DFT results

| formula | symmetry | system | theory | remark | result | measured |
|---|---|---|---|---|---|---|
| tetragonal ordered Sn0.0625Ge0.0625Si0.875 | #111 | -4.5% uniaxial strain along [100], other dimensions held | PET-MAD-S 1.6 (machine-learned potential) | - | energy relative to the unstrained cell 17.90 meV/atom; uniaxial stress, positive in tension -6.166 GPa | - |
| trigonal Al2 N3 Y1 | #156 | - | DFT (PBEsol) | without LO-TO splitting | top optical phonon 773 cm-1 | - |
| monoclinic ordered In0.25Al0.75N | #8 | +1.5% uniaxial strain along [010] | DFT (r2SCAN) | - | energy relative to the unstrained cell 2.180 meV/atom; uniaxial stress, positive in tension 4.118 GPa | - |
| trigonal C5 Ge1 Sn6 | #157 | - | MACE-MPA-0 (machine-learned potential) | - | shear modulus (Hill average) 43.04 GPa; Young's modulus (Hill average) 114.2 GPa; elastic constant C11 173.5 GPa; elastic constant C12 89.88 GPa; elastic constant C13 70.08 GPa; elastic constant C33 178.5 GPa | - |
| hexagonal ordered WSe0.5Te1.5 | #187 | P3m1 order with 0% unlike pairs | rev-vdW-DF2 | - | mean electron mass 0.46 m_e | - |
| monoclinic Ag1 Ga1 Se1 Te1 | #9 | -2.4% biaxial strain in the (001) plane | DFT (PBEsol) | - | lattice constant a 8.410 Å; lattice constant b 8.410 Å; lattice constant c 7.246 Å; density 6.011 g/cm³; mean distance to the nearest neighbour 2.516 Å; shortest distance from Se to its first shell of neighbours 2.436 Å | - |
| orthorhombic Al1 Cu6 Ge1 | #25 | on the lattice of Cu6AlSn | DFT-LDA | - | density of states within about 0.2 eV of the Fermi level 0.291 states/eV per atom | - |
| zinc-blende GaP | F-43m | -1% biaxial strain in the (001) plane | r2SCAN+D4 | - | energy relative to the unstrained cell 1.933 meV/atom; mean in-plane stress, positive in tension -1.572 GPa | - |
| tetragonal Ni3 O8 Pb2 Zr2 | #139 | - | DFT (PBEsol) | - | net moment 0.02 μB/atom | - |
| TiMo2SnS8 | C2/m | -0.8% biaxial strain in the (001) plane | BLYP | - | density of states within about 0.4 eV of the Fermi level 0.503 states/eV per atom | - |
| In3AlO6 | R3 | - | MACE-MPA-0+D3(BJ) (machine-learned potential) | - | elastic constant C44 76.51 GPa | - |
| tetragonal titanium(IV) oxide | #137 | on the lattice of HfO2 | GW (G0W0@PBE) | - | calculated band gap 2.88 eV | TiO2 (TiO2(B)): band gap = 3.0 eV (n-type) |
| SnGeO2S2 | Cmmm | - | DFT (PBE) | - | energy of formation -0.71 eV/atom | - |
| tetragonal Fe2 Mn1 Ni3 | #123 | +1% biaxial strain in the (001) plane | DFT (PBE) | - | density of states within about 0.2 eV of the Fermi level 0.903 states/eV per atom; spin polarisation near the Fermi level -21.95 %; largest spin moment on one atom 3.031 μB | - |
| tetragonal Cu1 Hf1 O4 Sr1 | #107 | - | DFT (PBE) | - | density of states within about 0.2 eV of the Fermi level 0.093 states/eV per atom | - |
| rhombohedral ordered Ga0.5Al1.5O3 | #146 | +1.5% biaxial strain in the (11-20) plane | PBE+D3(BJ) | doubtful | hole mass (harmonic mean over directions) 1.733 m_e | - |
| tetragonal Ga1 Pt1 | #123 | - | DFT (PBE) | - | density of states within about 0.4 eV of the Fermi level 0.341 states/eV per atom | - |
| rhombohedral Cl1 N1 Sn2 | #166 | - | DFT-LDA | - | elastic Debye temperature 229.4 K | - |
| rhombohedral C1 Si1 Sn2 | #160 | - | DFT (r2SCAN) | - | density of states within about 0.2 eV of the Fermi level 0.410 states/eV per atom; mean Fermi velocity 7.302 10⁵ m/s | - |
| Co2AgPd | P2/m | +1% uniaxial strain along [001] | revPBE | - | density of states within about 0.2 eV of the Fermi level 1.125 states/eV per atom; mean Fermi velocity 2.904 10⁵ m/s; spin polarisation near the Fermi level -73.49 %; largest spin moment on one atom 1.875 μB | - |
| trigonal ordered Ge0.5Sn0.5TaC | #156 | - | DFT-LDA | - | density of states within about 0.2 eV of the Fermi level 0.537 states/eV per atom | - |
| tetragonal Cd1 Mo1 O6 Te1 | #113 | - | rev-vdW-DF2 | - | hole mass (harmonic mean over directions) 1.808 m_e | - |
| orthorhombic silicon(IV) oxide | #70 | +1% uniaxial strain along [100] | DFT (PBE) | - | volume 14.1 Å³/atom | unstrained SiO2 (P3221): volume = 12.57 Å³/atom (diffraction) |
| monoclinic ordered Hf0.25Ti0.75O2 | #12 | +1.2% shear strain between [001] and [010] | GLLB-SC | doubtful | mean electron mass 1.24 m_e | - |